Calculated properties

AlB2-type TiB2 in P6/mmm by optB86b-vdW -> formation energy -1.1 eV atom⁻¹ [measured: formation enthalpy -77.4 kcal/mol (298 K, oxygen bomb calorimetry)]
monoclinic Tl2Te3 in Cc by r2SCAN -> formation energy -0.2 eV atom⁻¹ [measured: Tl2Te3 (C2/c): formation enthalpy -90.2 kJ/mol (at 298 K, by electromotive force measurements)]
1T-TiSe2 by PBE -> formation energy -1.1 eV atom⁻¹
orthorhombic LuNi in Pnma by BEEF-vdW, with its ensemble's spread -> formation energy -0.5 eV atom⁻¹ [measured: formation enthalpy -94.59 kJ/mol (powder, high-temperature direct synthesis calorimetry)]
monoclinic Sm2Mn3Sb4S12 in C2/m by r2SCAN+rVV10 -> formation energy -1.1 eV atom⁻¹
antifluorite Mg2Ge by r2SCAN -> formation energy -0.4 eV atom⁻¹ [measured: formation enthalpy -115 kJ/mol (CaF2 type (C1), 298 K)]
tetragonal WSi2 by HSE06, corrected for spin-orbit coupling -> formation energy -0.3 eV atom⁻¹ [measured: formation enthalpy -93.5 kJ/mol, or -0.323 eV/atom (298 K)]
orthorhombic YFeO3 in Pnma by PBEsol -> formation energy -2.5 eV atom⁻¹
cubic Yb2CdS4 in Fd-3m by HSEsol -> formation energy -1.7 eV atom⁻¹
polydymite (Ni3S4) by optB88-vdW -> formation energy -0.5 eV atom⁻¹ [measured: formation enthalpy -301.2 kJ/mol (298 K)]
cubic LiH in Fm-3m by PBE -> formation energy -0.4 eV atom⁻¹ [measured: formation enthalpy -90.8 kJ/mol, or -0.471 eV/atom (rock-salt, 298 K)]
zircon-type ScPO4 in I41/amd by r2SCAN+D4 -> formation energy -3.2 eV atom⁻¹
EuMnO3 in Pnma by r2SCAN+rVV10 -> formation energy -2.8 eV atom⁻¹
wolframite InNbO4 by rev-vdW-DF2 -> formation energy -2.4 eV atom⁻¹
CsIO3 in R3m by HSE06 -> formation energy -0.9 eV atom⁻¹ [measured: CsIO3 (phase not stated): formation enthalpy -525.9 kJ/mol, or -1.09 eV/atom (298 K)]
Y2C electride in R-3m by r2SCAN+rVV10 -> formation energy -0.4 eV atom⁻¹
tetragonal BaMoO4 by PBEsol -> formation energy -2.6 eV atom⁻¹ [measured: formation enthalpy -372.4 kcal/mol, or -2.691 eV/atom (298 K)]
Zr2Co in I4/mcm by vdW-DF2 -> formation energy -0.3 eV atom⁻¹ [measured: formation enthalpy -79.3 kJ/mol, or -0.274 eV per atom (by direct synthesis calorimetry)]
hexagonal Pt2B in P6_3/mmc by r2SCAN+D3 -> formation energy -0.2 eV atom⁻¹
SrGa2S4 in Fddd by HSE06 -> formation energy -1.3 eV atom⁻¹
monoclinic Na2CdSnS4 in C2 by PBEsol -> formation energy -0.8 eV atom⁻¹
orthorhombic CsCdAuS2 in Cmme by PBEsol -> formation energy -0.7 eV atom⁻¹
triclinic Ba2B10O17 in P-1 by HSE06+D3 -> formation energy -2.7 eV atom⁻¹
β-Bi2Mo2O9 by rev-vdW-DF2 -> formation energy -1.9 eV atom⁻¹
K4Si23 in Pm-3n by r2SCAN -> formation energy 0.0 eV atom⁻¹
BaSnS2 in P21/c by r2SCAN0 -> formation energy -1.6 eV atom⁻¹
α-Ta2C by BEEF-vdW -> formation energy -0.6 eV atom⁻¹ [measured: formation enthalpy -210 kJ/mol, or -0.72 eV/atom (298.15 K)]
orthorhombic SbSeI in Pnma by r2SCAN+rVV10 -> formation energy -0.4 eV atom⁻¹ [measured: formation enthalpy -22.3 kcal/mol (vapour pressure measurement)]
Mn15Si26 in I-42d by rVV10 -> formation energy -0.3 eV atom⁻¹
orthorhombic BaZnF4 in Cmc2_1 by optB86b-vdW -> formation energy -3.2 eV atom⁻¹
monoclinic RbAuI3 in C2/m by HSE06 -> formation energy -0.8 eV atom⁻¹
corundum-type Rh2O3 by B3LYP -> formation energy -1.0 eV atom⁻¹ [measured: Rh2O3 (phase not stated): formation enthalpy -383 kJ/mol (298 K)]